DFT results

We ran DFT (LDA) on tetragonal MnRu₅Si₄ (No. 123) (remark: not the ground state; doubtful) and found that its electron spin polarization in an energy window around E_F is 48.85 %.

We ran WC on cubic KReF₆ (No. 225) (+3% [110] uniaxial strain) and found that its electron spin polarization in an energy window around E_F is 100 % and its highest spin magnetic moment among all atomic sites is 1.379 Bohr magnetons.

We ran DFT-PBEsol on FeGe2 (I4/mcm) (+1% uniaxial strain along [100]) and found that its electron spin polarization in an energy window around E_F is -23.09 %, its highest spin magnetic moment among all atomic sites is 1.190 Bohr magnetons, its energy difference ΔE with respect to the unstrained lattice is 1.142 meV/atom and its uniaxial stress (+ tensile, − compressive) is 2.750 GPa. In experiments on unstrained FeGe2 (tetragonal Al2Cu type, I4/mcm), the ordered moment is 1.2 μB (for Fe).

When cubic KTlRuF₆ (No. 216) is calculated with WC, the electron spin polarization in an energy window around E_F is -100 % and the highest spin magnetic moment among all atomic sites is 1.503 Bohr magnetons.

We ran DFT-r2SCAN on Zr2TaMn3 (P4/mmm) (remark: doubtful) and found that its electron spin polarization in an energy window around E_F is -36.46 %.

We ran DFT-PBEsol on CuHf (Pm-3m) and found that its electron spin polarization in an energy window around E_F is 1.24 %.

When rhombohedral NaReF₆ (No. 166) is calculated with DFT-PBEsol, the electron spin polarization in an energy window around E_F is 100 % and the highest spin magnetic moment among all atomic sites is 1.532 Bohr magnetons.

We ran DFT-r2SCAN on cubic EuPt₄Ag (No. 216) (remark: not the ground state) and found that its electron spin polarization in an energy window around E_F is 63.08 % and its highest spin magnetic moment among all atomic sites is 6.348 Bohr magnetons.

We ran DFT (LDA) on cubic CoPt₇ (No. 225) and found that its electron spin polarization in an energy window around E_F is -32.04 %, its Voigt–Reuss–Hill shear modulus is 94.74 GPa, its modulus of elasticity (Hill average) is 256.9 GPa, its elastic modulus C11 is 393.4 GPa, its elastic modulus C12 is 248.5 GPa and its elastic modulus C44 is 113.3 GPa.

When NiAgB2F8 (P-3m1) is calculated with LDA+U, the electron spin polarization in an energy window around E_F is -72.94 % and the highest spin magnetic moment among all atomic sites is 1.406 Bohr magnetons.

When VHg (P21/m) (on the lattice of VAu) is calculated with DFT-r2SCAN, the electron spin polarization in an energy window around E_F is -3.68 % and the highest spin magnetic moment among all atomic sites is 0.288 Bohr magnetons.

When tetragonal MoIrCo₆ (No. 123) is calculated with DFT-PBEsol (remark: doubtful), the electron spin polarization in an energy window around E_F is 6.17 %.

When monoclinic VSnTiS₆ (No. 8) is calculated with vdW-DF-cx, the electron spin polarization in an energy window around E_F is 64.91 % and the highest spin magnetic moment among all atomic sites is 0.911 Bohr magnetons.

We ran DFT-r2SCAN on Cs2KTiF6 (Fm-3m) (-2.25% biaxial strain in the (111) plane, other dimensions held) and found that its electron spin polarization in an energy window around E_F is 100 %, its highest spin magnetic moment among all atomic sites is 0.900 Bohr magnetons and its average in-plane stress (tensile positive) is -2.295 GPa.

We ran DFT-r2SCAN on trigonal Ag₂CoAl₃ (No. 156) and found that its electron spin polarization in an energy window around E_F is -9.32 % and its highest spin magnetic moment among all atomic sites is 1.595 Bohr magnetons.

When rhombohedral nickel(II) oxide (No. 160) is calculated with DFT-PBEsol, the electron spin polarization in an energy window around E_F is -34.09 % and the highest spin magnetic moment among all atomic sites is 1.338 Bohr magnetons. As measured, NiO (Fm-3m) has an ordered moment of 1.93 μB (for Ni).

When TiIrCoCu (F-43m) is calculated with DFT-HSE06 (remark: doubtful), the electron spin polarization in an energy window around E_F is -72.28 %.

When rhombohedral HfTi₂Cr₂N₅ (No. 166) is calculated with DFT-r2SCAN (remark: not the ground state; doubtful), the electron spin polarization in an energy window around E_F is -22.03 %.

We ran SOGGA on tetragonal Hf₃FeIr₂ (No. 123) (biaxially strained by +1.2% in the (001) plane) and found that its electron spin polarization in an energy window around E_F is 24.93 %, its highest spin magnetic moment among all atomic sites is 0.860 Bohr magnetons, its energy difference ΔE with respect to the unstrained lattice is 2.426 meV/atom and its average in-plane stress (tensile positive) is 2.888 GPa.

We ran DFT-HSE06 on cubic PuIn₂ (No. 227) and found that its electron spin polarization in an energy window around E_F is 50.65 % and its highest spin magnetic moment among all atomic sites is 5.512 Bohr magnetons.

When trigonal V₃WSi₂C₆ (No. 156) (P3m1 ordering, 8% unlike pairs) is calculated with rMS-RPBEl, the electron spin polarization in an energy window around E_F is 6.37 % and the highest spin magnetic moment among all atomic sites is 0.277 Bohr magnetons.

We ran WC on Ag2Cu2O3 (I41/amd) (at 9 GPa) and found that its electron spin polarization in an energy window around E_F is 3.16 %.

We ran AM05 on tetragonal Cr₅Ir (No. 123) (+3% biaxial strain in (001), no Poisson relaxation) (remark: doubtful: the smearing may have much effect on the result) and found that its electron spin polarization in an energy window around E_F is 19.93 % and its highest spin magnetic moment among all atomic sites is 0.985 Bohr magnetons.

We ran HISS on orthorhombic BaEuAg₂Cu₂Ge₄ (No. 21) (+2% [001] uniaxial strain) and found that its electron spin polarization in an energy window around E_F is 0.00 % and its highest spin magnetic moment among all atomic sites is 6.968 Bohr magnetons.